{"compound": "CaZrO2", "space_group": "P63/mmc", "method": "r2SCAN, Reuss's bound at 300 K", "Reuss bulk modulus at 300 K by r2SCAN [GPa]": 164.7}
{"compound": "Cs2AgTaTe4", "space_group": "Fddd", "method": "DFT-r2SCAN", "density [g/cm³]": 5.21, "energy above competing phases [meV/atom]": -18, "cohesive energy [eV/atom]": 3.49}
{"compound": "Li2MgGa", "space_group": "P4/nmm", "method": "DFT-r2SCAN", "net magnetic moment [μB/atom]": 0.0}
{"compound": "Na6Ni3Si34", "space_group": "R-3m", "method": "DFT-HSE06", "density [g/cm³]": 2.66, "energy above competing phases [meV/atom]": 29}
{"compound": "NaTaSe2", "space_group": "P63/mmc", "system": "temperature: 300", "method": "Boltzmann equation in PET-MAD, on a structure that the potential relaxed and DFT didn't", "mean lattice thermal conductivity at 300 K by the Boltzmann equation in a learned potential [W/(m K)]": 8.16, "lattice thermal conductivity in its best direction at 300 K by the Boltzmann equation in a learned potential [W/(m K)]": 10.80, "lattice thermal conductivity in its worst direction at 300 K by the Boltzmann equation in a learned potential [W/(m K)]": 2.88, "ratio of the best direction's lattice thermal conductivity to the worst's at 300 K by the Boltzmann equation in a learned potential": 3.75, "mean lattice thermal conductivity with one isotope of each element at 300 K by the Boltzmann equation in a learned potential [W/(m K)]": 8.32, "mean width of the phonons, as a share of their frequency, at 300 K by the Boltzmann equation in a learned potential [%]": 0.92}
{"compound": "ScFeCo4Ga2", "space_group": "I41/amd", "method": "DFT-PBEsol", "bulk modulus [GPa]": 189}
{"compound": "ZnIn3SnP5", "space_group": "C222", "method": "DFT-r2SCAN", "density [g/cm³]": 4.64, "energy above competing phases [meV/atom]": 8, "cohesive energy [eV/atom]": 3.21}
{"compound": "chalcopyrite MgSiP2", "experimental value": "band gap = 2.2 eV", "method": "r2SCANh", "calculated band gap [eV]": 2.1}
{"compound": "15R-ZnS", "space_group": "R3m", "experimental value": "ZnS (sphalerite, F-43m): formation enthalpy = -202.9 kJ/mol, or -1.051 eV/atom (298 K)", "method": "r2SCANh", "formation energy [eV/atom]": -1.0}
{"compound": "NaAgZn4Sc2O8", "space_group": "R-3m", "method": "DFT-PBEsol", "formation energy [eV/atom]": -2.0}
{"compound": "Zr3Mo3SiC5", "space_group": "R3m", "method": "anisotropic Eliashberg theory in PBEsol", "superconducting temperature by anisotropic Eliashberg theory [K]": 10.6}
{"compound": "HgZn2Se3", "space_group": "Cmc21", "method": "DFT-r2SCAN", "volume [Å³/atom]": 25}